Simulation summary

Cs2Cd3SiAs4 (space group C222) was studied in r2SCAN+rVV10, where its average volume per atom equals 28.4 A^3/atom.

Within DFT-r2SCAN, MgPt2Ag (space group I4/mmm) is found to have an average volume per atom of 15.9 A^3/atom.

monoclinic Ag4Y3Zn2 (space group C2/m, monoclinic) was studied in DFT-r2SCAN, where its average volume per atom equals 21.2 A^3/atom.

Within DFT-r2SCAN, IrS2Br (space group R-3m) is found to have an average volume per atom of 20.6 A^3/atom.

Sr2IrZn3Ga4 (space group P-4m2) was studied in DFT-r2SCAN, where its average volume per atom equals 19.8 A^3/atom.

Within DFT-r2SCAN, tetragonal Ag3In4PdSr2 (space group P-4m2, tetragonal) is found to have an average volume per atom of 25.0 A^3/atom.

Within DFT-r2SCAN, FeB-type AgYb is found to have an average volume per atom of 25.2 A^3/atom. As measured, AgYb (Pnma) has a volume of 26.72 Å³/atom (diffraction).

Within DFT-r2SCAN, hexagonal Ag3La7 (space group P6_3mc, hexagonal) is found to have an average volume per atom of 32.9 A^3/atom.

Within r2SCAN+rVV10, CsCuS (space group Cmcm) is found to have an average volume per atom of 32.6 A^3/atom.

Within r2SCAN+rVV10, C6H11BrO2 (space group P21/c) is found to have an average volume per atom of 9.1 A^3/atom. Experimentally, it has a volume of 9.80 Å³/atom (200 K, diffraction).

tetragonal AgCrGa2Rh4 (space group P4/mmm, tetragonal) was studied in DFT-r2SCAN, where its average volume per atom equals 14.0 A^3/atom.

Within DFT-r2SCAN, monoclinic CaGaO5Te (space group C2/c, monoclinic) is found to have an average volume per atom of 13.4 A^3/atom.

Within DFT-r2SCAN, tetragonal InRh2Sn (space group I4/mmm, tetragonal) is found to have an average volume per atom of 16.7 A^3/atom.

Within DFT-r2SCAN, monoclinic La3Pd4Zn2 (space group C2/m, monoclinic) is found to have an average volume per atom of 22.2 A^3/atom.

tetragonal CrCsF3 (space group I4/mcm, tetragonal) was studied in r2SCAN+U, where its average volume per atom equals 16.9 A^3/atom.

Fe4AlGe (space group Pmc21) was studied in DFT-r2SCAN, where its average volume per atom equals 12.4 A^3/atom.

Within r2SCAN+U, AlV2F9 (space group P-3m1) is found to have an average volume per atom of 13.5 A^3/atom.

Within DFT-r2SCAN, Y5TaN6 (space group C2/m) is found to have an average volume per atom of 13.6 A^3/atom.

NaTl2SbBr6 (space group P21/c) was studied in r2SCAN+rVV10, where its average volume per atom equals 32.0 A^3/atom.

monoclinic C8H20N2O2S (space group C2/c, monoclinic) was studied in r2SCAN+rVV10, where its average volume per atom equals 8.3 A^3/atom.

Within r2SCAN+rVV10, AgBiCl4 (space group C2/c) is found to have an average volume per atom of 28.3 A^3/atom.

Within DFT-r2SCAN, orthorhombic PdPt2Sc5 (space group Pbam, orthorhombic) is found to have an average volume per atom of 19.6 A^3/atom.

tetragonal CrF2InSe (space group P4/mmm, tetragonal) was studied in DFT-r2SCAN, where its average volume per atom equals 17.7 A^3/atom.

Within r2SCAN+rVV10, hexagonal CdBr2 (cadmium bromide) (space group P6_3mc, hexagonal) is found to have an average volume per atom of 28.7 A^3/atom.